Simulation summary

Calculations on B11 TiAg (No. 129) (strained +3.6% in shear between [100] and [001]) with r²SCAN (remark: without LO-TO splitting) yield a highest-frequency Γ mode without LO–TO splitting of 303 cm-1.
Calculations on CrNi₂ (No. 194) with HSE06 (remark: doubtful: the cell isn't fully relaxed; without LO-TO splitting) yield a highest-frequency Γ mode without LO–TO splitting of 292 cm-1.
With MACE-MPA-0 (machine-learned potential), we obtain for BaAlSb₂O₈ (No. 164) (remark: without LO-TO splitting) a highest-frequency Γ mode without LO–TO splitting of 804 cm-1.
With MACE-MPA-0 (machine-learned potential), we obtain for Mg₂Cu₃P (No. 166) (remark: without LO-TO splitting) a highest-frequency Γ mode without LO–TO splitting of 323 cm-1.
In experiments on CuGaS2 (chalcopyrite, I-42d), the highest zone-centre phonon is 372 cm⁻¹ (Raman spectroscopy). Calculations on CuAu-type copper gallium sulfide with r²SCAN (remark: without LO-TO splitting) yield a highest-frequency Γ mode without LO–TO splitting of 337 cm-1.
Calculations on B₄P₃N (No. 44) (+3% (010) biaxial strain, out-of-plane dimension fixed) with GFN1-xTB (tight binding) (remark: without LO-TO splitting) yield a highest-frequency Γ mode without LO–TO splitting of 916 cm-1.
Calculations on Nb2WMo (P4/mmm) with PBEsol (remark: without LO-TO splitting) yield a highest-frequency Γ mode without LO–TO splitting of 267 cm-1.
With PBEsol, we obtain for ordered MoGe₀.₅Si₁.₅ (No. 123) (remark: without LO-TO splitting) a highest-frequency Γ mode without LO–TO splitting of 420 cm-1.